First-principles data

Formula	Symmetry	Functional	Remark	Result	measured
triclinic GeSb2S7	P-1	r²SCAN+rVV10	-	crystal density 3.41 g cm⁻³; E_hull (compound itself excluded from the hull) 72 meV/atom; cohesive energy (E_coh) 3.33 eV atom⁻¹	-
rhombohedral Mo3C2	R-3c	r²SCAN+DMFT at 600 K with a fixed double counting	-	magnetic-ion PDOS normalized to the total DOS at the poorer DMFT gap edge (0 when the gap is absent or determined by a wide band) 0.00 %	-
trigonal K3Ni3GeTa3O17	P3m1	r²SCAN	-	calculated electronic band gap 1.31 eV	-
trigonal Hf5Au6In7	P3m1	r²SCAN	-	crystal density 11.87 g cm⁻³; E_hull (compound itself excluded from the hull) 32 meV/atom; cohesive energy (E_coh) 4.30 eV atom⁻¹; density of states at the Fermi level 0.16 per eV per atom	-
rhombohedral MgHfSe3(0001)	R-3	r²SCAN+rVV10	-	surface energy 0.20 J m-2	-
CsCl-type MnZn	-	r²SCAN	-	E_f -0.11 eV atom⁻¹	-
monoclinic Ba2CoO4	P21/c	r²SCAN+U	-	E_f -2.26 eV atom⁻¹	-
LiRuO3	R3c	r²SCAN	-	modulus of rigidity (G) 99 GPa; Young's modulus E 247 GPa	-
orthorhombic Ga2SiN3	Pnnm	r²SCAN	-	crystal density 5.03 g cm⁻³; E_hull (compound itself excluded from the hull) 70 meV/atom; cohesive energy (E_coh) 4.91 eV atom⁻¹	-
rhombohedral MnCo2Al4	R-3m	r²SCAN	-	crystal density 5.03 g cm⁻³; E_hull (compound itself excluded from the hull) 21 meV/atom; cohesive energy (E_coh) 4.28 eV atom⁻¹; density of states at the Fermi level 0.33 per eV per atom	-
zinc-blende ZnTe	-	r²SCAN+rVV10	-	atomic volume 28.1 Å³ per atom	volume 28.08 Å³/atom (diffraction)
tetragonal AlTiTaN4	P4122	r²SCAN	-	E_f -1.33 eV atom⁻¹	-
monoclinic PrB2O4Cl	P21	r²SCAN+rVV10	-	atomic volume 13.2 Å³ per atom	PrB2O4Cl (P-1): volume 13.12 Å³/atom (diffraction)
triclinic RbNdTa2O6	P1	r²SCAN	-	crystal density 7.32 g cm⁻³; E_hull (compound itself excluded from the hull) 86 meV/atom; density of states at the Fermi level 0.08 per eV per atom	-
orthorhombic K3Tl2Sn4	Immm	HSE	-	calculated lowest direct bandgap 0.94 eV; calculated band gap with SOC 0.70 eV	-
L21 Ni2ZrGa	-	linear response in r²SCAN	-	electron-phonon coupling constant λ (r2SCAN) 1.78	electron–phonon coupling constant 0.551 (Heusler, by McMillan's formula, Coulomb constant set to 0.13)
orthorhombic bismuth chromite	Ima2	r²SCAN+U	-	atomic volume 11.9 Å³ per atom	BiCrO3 (C2/c): volume 11.77 Å³/atom (80 K, diffraction)
hexagonal Zr2Mn3Si	P63/mmc	r²SCAN	the magnetic order is undecided	magnetic moment 0.00 μB per atom	-
orthorhombic LaInSe3	Pnma	r²SCAN+rVV10	-	crystal density 6.18 g cm⁻³; E_hull (compound itself excluded from the hull) 30 meV/atom	LaInSe3 (hexagonal): density 5.78 g/cm³ (directly measured density, not X-ray)
monoclinic chromium(III) selenide	C2/c	r²SCAN+rVV10	the magnetic order is undecided	highest magnetic moment on any atom 3.04 Bohr magnetons; saturation magnetization 0.70 T; absolute value of the spin polarization at EF 100 %; min(E_non-FM) − EFM 2.7 meV per magnetic atom	Cr2Se3 (R-3): ordered moment 2.6 μB (for Cr, 6.5 K, quoted from the magnetic structure study of Adachi et al.)
L12 Pd3Sn	-	r²SCAN	-	E_f -0.50 eV atom⁻¹	-
L10 VPt	-	r²SCAN	-	atomic volume 14.2 Å³ per atom	volume 14.08 Å³/atom (diffraction)
trigonal cobalt fluoride	P-31m	HSE	-	calculated lowest direct bandgap 5.04 eV; crystal density 4.64 g cm⁻³	CoF2 (tetragonal, P42/mnm): density 4.46 g/cm³
C4P2F12	P-1	r²SCAN+rVV10	-	magnetic moment 0.00 μB per atom	-